First-principles data

ZrCoPt$_{2}$ (space group I4/mmm), (100)-oriented surface, 3.9 Å thick film
functional: PBEsol+DMFT
long-time d-shell moment in the paramagnet (maximum over sites): 1.620 μB
max. d-shell μ$_{inst}$: 1.877 μB
mass enhancement m*/m: 3.695

GaSb (space group R-3m), (11-20) surface, 8.7 Å film
functional: r2SCAN+SOC
calculated lowest direct bandgap: 0.861 eV
measured: bulk GaSb (zincblende, F-43m): band gap 0.81 eV (4 K)

Fe$_{4}$Co$_{3}$Ni (space group R-3m), neutral antisite iron on the cobalt sublattice (site 2 of 2), pure-element reservoirs, 32-atom supercell
functional: DFT (r2SCAN)
defect formation enthalpy ΔH$_{f}$: 0.17 eV

Zr$_{5}$Te$_{6}$ (space group P-3m1), bromine at the tellurium position (site 3 of 3), 1/18 substitution
functional: HISS
DOS near E$_{F}$ (about ±0.4 eV): 0.378 states/eV per atom